crystal  symmetry  case  functional  result  measured
cubic AsNiRh  F4̄3m, no. 216  -  AM05  atomic volume 14.2 Å³ per atom  AsNiRh (P4/nmm): volume 13.05 Å³/atom (diffraction)
orthorhombic AuFrSe  Cmcm, no. 63  in the unit cell of FrAuS  r²SCAN  mean NN distance 2.812 Å; average Se-site bond length (2 nearest neighbors) 2.448 Å  -